First-principles data

DFT (LDA) gives monoclinic Cs2HgBr3Cl in Cm, No. 8 an electron effective mass of 0.32 m_e.

DFT (PBEsol) gives cubic HfAuNiZn in F-43m, No. 216 (remark: without LO-TO splitting) a top zone-centre optical mode of 157 cm-1.

DFT (PBEsol) gives tetragonal BeZnTe2 in I-42d, No. 122 an electron effective mass of 0.34 m_e.

DFT (r2SCAN) predicts that YInCu2O4 in R-3m (1 + 1 superlattice) has a ρ_calc of 5.618 g/cc, an average nearest-neighbor distance of 1.926 angstrom, a cell length a of 3.428 angstrom, a unit cell dimension c of 34.39 angstrom, an Y–neighbour distance averaged over the 6 closest atoms of 2.253 angstrom and an In–neighbour distance averaged over the 6 closest atoms of 2.220 angstrom.

DFT (r2SCAN) gives tetragonal MgScPt in I4mm, No. 107 a formation energy from the elements of -0.84 eV per atom.

hybrid DFT (HSE06) gives ZnSiO3 in R3c a volume per atom of 8.4 Å³/atom. Measurements on ZnSiO3 (C2/c) find a volume of 11.05 Å³/atom (diffraction).

DFT (PBEsol) predicts that monoclinic MgZnSn2As4 in Pc, No. 7 (remark: doubtful: the gap is so narrow that the bands may be inverted) has an electron effective mass of 0.02 m_e.

PBEsol+DMFT predicts that orthorhombic CuVO3 in Cmcm, No. 63 has a largest screened d-shell local moment in the paramagnetic phase of 0.672 μB, a maximum instantaneous local moment of a d shell of 1.665 μB and a quasiparticle mass enhancement factor m*/mb of 1.274.